- In1 O3 Sc1 in R32, +1% [11̄00] uniaxial strain: mBJ calculated VBM–CBM gap 4.80 eV
- As1 Ga3 In2 N6 in P3m1: PBEsol mass density 6.244 g/cm3, mean NN distance 1.991 angstrom, lattice constant a 3.406 angstrom, cell length c 15.82 angstrom, mean distance between the arsenic site and the 4 closest atoms 1.979 angstrom
- Ge3 Pd5 Pt1 in Amm2, +1.5% isotropic strain within the (001) plane: PBEsol cell volume per atom 15.0 Å3/atom
- Cd1 O2 Sn1 in Cmc2₁, in the SnGeO₂ lattice: rev-vdW-DF2 mean NN distance 2.180 angstrom, mean distance between the cadmium site and the 2 closest atoms 2.389 angstrom
- CaCu5-type GdCo₅, -3% [0001] uniaxial strain: PBE lattice constant a 4.993 angstrom, cell length c 3.835 angstrom, mass density 9.064 g/cm3, mean NN distance 2.480 angstrom, shortest Co–neighbor distance in the first coordination shell 2.399 angstrom, maximum distance from Co to its first-shell neighbors 2.496 angstrom; vs experimental value: unstrained GdCo5 (CaCu5 type, P6/mmm): density = 8.828 g/cm³ (X-ray density); unstrained GdCo5 (P6/mmm): a = 4.974, c = 3.971 Å
- orthorhombic GeS in Pnma, -2% uniaxial strain along [010]: HSE06@PBE calculated minimum direct energy gap 1.697 eV; vs experimental value: unstrained GeS (Pnma): smallest direct gap = 1.7 eV (single crystal, 20 K, photoreflectance)
- tetragonal Ruddlesden-Popper Sr₃Hf₂O₇, +2% [110] uniaxial strain: SevenNet-l3i5 (machine-learned potential) E_strain 3.382 meV per atom, uniaxial stress σ (positive in tension) 3.627 GPa
- Fe1 Mn5 Sn2 in Amm2, +2.4% isotropic strain within the (010) plane: PBE cell volume per atom 14.2 Å3/atom
- Ge1 Rh1 in Pnma: PBE average DOS within approximately ±0.2 eV of the Fermi level 0.480 states/eV per atom
- ordered Ga₀.₈Al₀.₂As in I4̄: PET-MAD-S 1.6+D3(BJ) (machine-learned potential) formation energy per atom -0.47 eV atom⁻¹
- Bi2 O3 in Fd3̄m: r2SCAN+D3(BJ) mass density 8.848 g/cm3, mean NN distance 2.117 angstrom, lattice constant a 11.19 angstrom, mean distance between the bismuth site and the 3 closest atoms 2.117 angstrom; vs experimental value: Bi2 O3 (α, P21/c): density = 9.2 g/cm³ (directly measured density)
- SrCaRuO4 in I4mm: LDA (remark: doubtful: it includes the strain energy of another functional's geometry) formation energy per atom -2.43 eV atom⁻¹